With r2SCAN, we obtain for trigonal AlIO6Ra (space group P312) a computed widest gap near the Fermi level of 3.389 eV and a computed gap between filled and empty levels of 3.389 eV. With DD-r²SCANH, we obtain for rhombohedral BaCr2O8Zn (space group R-3) a computed widest gap near the Fermi level of 5.435 eV and a computed gap between filled and empty levels of 5.435 eV. With r2SCAN, we obtain for a V_Y[0] center in tetragonal In3N6Sc2Y (space group P4/mmm) (48-site supercell) a computed widest gap near the Fermi level of 0.375 eV and a computed gap between filled and empty levels of 0.000 eV. Calculations on a Mo_Y[0] center (site 1 of 2) in monoclinic MoO8SiY2 (space group C2) (24-site supercell) with HSE06 yield a computed widest gap near the Fermi level of 1.538 eV, a computed gap between filled and empty levels of 1.213 eV, a net spin moment of the cell of 3 μB and a largest spin moment on one atom of 2.427 μB. With HISS, we obtain for a neutral N interstitial in CoC6N6H3 (space group P-31m) (32-atom cell) a computed widest gap near the Fermi level of 6.966 eV, a computed gap between filled and empty levels of 6.966 eV, a net spin moment of the cell of 3 μB and a largest spin moment on one atom of 2.753 μB. Calculations on a V_Mg[0] center in tetragonal BiMgRb (space group P4/nmm) (24-site supercell) with DD-PBE0 yield a computed widest gap near the Fermi level of 0.387 eV and a computed gap between filled and empty levels of 0.000 eV. With HSE06, we obtain for a Sr_Ba center in orthorhombic BaO3Sn (space group Imma) (1 in every 6 substituted) a computed widest gap near the Fermi level of 2.740 eV and a computed gap between filled and empty levels of 2.740 eV. When undoped BaO3Sn (cubic perovskite, Pm-3m) is measured, the band gap is 3.17 eV (single crystal, 5 K, optical absorption). With PBE0, we obtain for trigonal Al2Mg2Se3Te2 (space group P-3m1) a computed widest gap near the Fermi level of 3.298 eV and a computed gap between filled and empty levels of 3.298 eV. With HSE06, we obtain for C substituting for P (next to 1 Ga and 3 In) in In5GaP6 (space group P2) (1 in 12) a computed widest gap near the Fermi level of 1.351 eV and a computed gap between filled and empty levels of 0.000 eV. Calculations on kesterite Cu2ZnGeS4 (space group I-4) with HSE06 yield a computed widest gap near the Fermi level of 1.963 eV and a computed gap between filled and empty levels of 1.963 eV. When it is measured, the band gap is 2.11 eV (10 K, optical transmission). With DD-RSH-CAM, we obtain for a F_O center (3-fold site) in orthorhombic GeNiO4Zn (space group Cmcm) (12.5% F-doped) (remark: not the ground state) a computed widest gap near the Fermi level of 1.671 eV, a computed gap between filled and empty levels of 0.993 eV, a net spin moment of the cell of 3 μB and a largest spin moment on one atom of 1.855 μB. With HSE06, we obtain for a Se_Zn center in OZn (1 in every 18 substituted) a computed widest gap near the Fermi level of 1.812 eV and a computed gap between filled and empty levels of 1.812 eV. Measurements on undoped OZn (P63mc) find a band gap of 3.37 eV (powder, 10 K, photoluminescence). Calculations on monoclinic S4Se3Zn7 (space group Cm) with rev-vdW-DF2 yield a computed widest gap near the Fermi level of 1.529 eV and a computed gap between filled and empty levels of 1.529 eV. With revM06, we obtain for a Sc_Ga[0] center in orthorhombic GaN4Sc3 (space group Cmmm) (32-site supercell) a computed widest gap near the Fermi level of 3.156 eV and a computed gap between filled and empty levels of 3.156 eV. Calculations on GeSiO4 (space group I-4) with r2SCAN yield a computed widest gap near the Fermi level of 5.586 eV and a computed gap between filled and empty levels of 5.586 eV. Calculations on Lu substituting for K in rhombohedral KNbO3 (space group R3m) (1 in 7) with HSE06 yield a computed widest gap near the Fermi level of 3.158 eV and a computed gap between filled and empty levels of 0.000 eV. Calculations on a V_Ga[0] center in monoclinic F5GaTi (space group C2/c) (28-site supercell) with GW (G0W0@r²SCAN) (remark: doubtful) yield a computed widest gap near the Fermi level of 4.005 eV. Calculations on a F_i[0] center in trigonal AgF6KRu (space group P312) (27-site supercell) with HSE06 (remark: doubtful) yield a computed widest gap near the Fermi level of 1.494 eV. Calculations on monoclinic Se4TeZr (space group C2/m) with HSE06+D3(BJ) yield a computed widest gap near the Fermi level of 0.959 eV and a computed gap between filled and empty levels of 0.959 eV. Calculations on a Sb_Si center in pyrochlore-type In2O7Si2 (1 in every 8 substituted) with HSE06 yield a computed widest gap near the Fermi level of 3.156 eV and a computed gap between filled and empty levels of 0.000 eV. With HSE06, we obtain for a Bi_Si center in cubic Hf3O8Si (space group P-43m) (1 in every 4 substituted) a computed widest gap near the Fermi level of 2.356 eV, a computed gap between filled and empty levels of 1.246 eV, a net spin moment of the cell of 1 μB and a largest spin moment on one atom of 0.180 μB. With RS-DDH, we obtain for a N_O center (site 3 of 3) in monoclinic BaI2O6 (space group C2/c) (1 in every 24 substituted) a computed widest gap near the Fermi level of 3.877 eV, a computed gap between filled and empty levels of 3.877 eV, a net spin moment of the cell of 1 μB and a largest spin moment on one atom of 0.696 μB. Calculations on a Ge_Al center in orthorhombic AlB3CaO7 (space group Cmme) (1 in every 4 substituted) with HSE06 yield a computed widest gap near the Fermi level of 4.054 eV, a computed gap between filled and empty levels of 1.516 eV, a net spin moment of the cell of 1 μB and a largest spin moment on one atom of 0.281 μB. Calculations on rhombohedral CaCl6Li2Pb (space group R3) with CAM-B3LYP yield a computed widest gap near the Fermi level of 8.056 eV and a computed gap between filled and empty levels of 8.056 eV.